Crystal  Symmetry  Case  Method  Remark  Result  observed
rhombohedral In4NPAs2  R3m  -  PET-OMat-S (machine-learned potential)  -  formation energy -0.02 eV per atom  -
triclinic BiSbO4  P-1  at 5 GPa  MACE-MPA-0 (machine-learned potential)  -  volume 13.3 Å³ per atom  BiSbO4 (C2/c) at ambient pressure: volume = 12.86 Å³/atom (293 K, diffraction)
orthorhombic ordered In0.5Ga0.5Sb  Pmc21  -  DFT-PBE  -  volume 33.2 Å³ per atom  -
ordered AlSe0.5S0.5  -  two-dimensional crystal  revPBE  -  ionization energy 5.72 eV  -
CdSeMoO6  -  two-dimensional crystal, +3% biaxial strain in its plane  DFT (r2SCAN)  -  calculated smallest direct gap 3.695 eV  -
orthorhombic SmTiVFe10  Imm2  -  DFT-PBE  -  formation energy -0.07 eV per atom  -
cubic LiNiZn2  Fm-3m  -  DFT (r2SCAN)  doubtful: it includes the strain energy of another functional's geometry  formation energy -0.22 eV per atom  -
monoclinic Li3V3ZnO8  C2/m  -  PBE+U  -  volume 9.9 Å³ per atom  -
orthorhombic WNbO4  Cmmm  -0.5% uniaxial strain along [010]  DFT-PBEsol  -  lattice constant a 6.966 Å; lattice constant b 6.994 Å; lattice constant c 2.768 Å; density 8.390 g/cm³; mean distance to the nearest neighbour 1.984 Å; shortest distance from O to its first shell of neighbours 1.953 Å  -
bcc W  -  -  DFT-PBE  -  elastic constant C44 143.4 GPa; Poisson's ratio (Hill average) 0.290; longitudinal speed of sound in a polycrystal 5.161 km/s; transverse speed of sound in a polycrystal 2.806 km/s; elastic Debye temperature 368.6 K  C44 = 151 GPa (bcc, single crystal, 298 K), Poisson's ratio = 0.284 (bcc), longitudinal speed of sound = 5174 m/s (bcc, 298 K), transverse speed of sound = 2879 m/s (bcc, polycrystal), Debye temperature = 310 K (3-layer polytype, calorimetric, Debye curve fitted where Cm = half of 3R)
orthorhombic TiVGe2Si2  F222  +3.38% shear strain between [001] and [100]  DFT (LDA)  -  calculated band gap 0.00 eV  -
Pb3Se2Te  C2/m  -1% biaxial strain in the (001) plane  PET-OMat-S (machine-learned potential)  -  volume 31.5 Å³ per atom  -
trigonal MnNbAs2  P-3m1  +2% biaxial strain in the (0001) plane, other dimensions held  DFT (LDA)  -  density of states within about 0.2 eV of the Fermi level 0.715 states/eV per atom; mean Fermi velocity 2.899 10⁵ m/s; spin polarisation near the Fermi level -24.65 %; largest spin moment on one atom 2.276 μB  -
SnGeSi6  P-42m  -  DFT-PBE  -  lowest optical phonon at the zone centre (negative if imaginary) 82.17 cm⁻¹  -
orthorhombic ordered Ga0.75Al0.25P  Amm2  -  PET-OMat-S (machine-learned potential)  -  volume 20.9 Å³ per atom  -
monoclinic RbBSe3  P21/c  +1.6% biaxial strain in the (100) plane, other dimensions held  DFT-PBE  -  calculated band gap 1.58 eV  -
cubic Na3GaF6  Fm-3m  -  WC  doubtful  hole mass (harmonic mean over directions) 3.284 m_e  -
orthorhombic ordered W0.5Mo0.5  Cmmm  -  DFT (r2SCAN)  -  volume 15.8 Å³ per atom  -
trigonal Al3P2As  P3m1  +2.25% biaxial strain in the (10-10) plane, other dimensions held  PET-MAD-S 1.6 (machine-learned potential)  without LO-TO splitting  highest zone-center phonon 416 cm⁻¹  -
trigonal Li2PbMgP2O8  P-3  -  DFT-PBE  -  calculated smallest direct gap 4.891 eV  -
ordered GaTe0.5Se0.5  -  two-dimensional crystal, +1% biaxial strain in its plane  LDA (VWN)  -  calculated smallest direct gap 1.087 eV  -
super-tetragonal BiFeO3  -  -  mBJ  -  largest spin moment on one atom 3.985 μB  BiFeO3 (R3c): ordered moment = 3.8 μB (for Fe, approximate)
monoclinic Fe6ZnSi  P2/m  +1.6% uniaxial strain along [100], other dimensions held  DFT-PBE  -  magnetic moment 1.68 μB per atom  -
monoclinic Ga3AlPAs3  Cm  +2.4% biaxial strain in the (010) plane  SevenNet-l3i5+D3(BJ) (machine-learned potential)  -  energy relative to the unstrained cell 10.16 meV/atom; mean in-plane stress, positive in tension 3.047 GPa  -
trigonal ZrSi5C6  P31m  -  DFT-PBE  without LO-TO splitting  highest zone-center phonon 884 cm⁻¹  -
InGa3Se4  P3m1  -  PET-MAD-S 1.6+D3(BJ) (machine-learned potential)  without LO-TO splitting  highest zone-center phonon 298 cm⁻¹  -
tetragonal Nd2CuO4  I4/mmm  -  SevenNet-l3i5 (machine-learned potential)  -  volume 13.9 Å³ per atom  volume = 13.53 Å³/atom (diffraction)
monoclinic ordered Ga0.5Al0.5As  Cm  +1.6% uniaxial strain along [100], other dimensions held  TPSS  -  electron effective mass 0.08 electron masses  -
ScGaAl2O6  Cm  -  DFT-PBEsol  -  calculated smallest direct gap 3.865 eV  -
triclinic Zn4SiGe3N8  P1  -2.4% uniaxial strain along [010]  r2SCAN+D3(BJ)  -  calculated smallest direct gap 2.530 eV  -
t-ZrO2  -  -1% uniaxial strain along [110]  PET-OMat-S (machine-learned potential)  -  volume 11.5 Å³ per atom  unstrained ZrO2 (P42/nmc): volume = 11.13 Å³/atom (diffraction)
tetragonal Gd2CuO4  I4/mmm  +3% biaxial strain in the (001) plane  DFT-PBE  -  strain normal to the (001) plane -1.357 %  -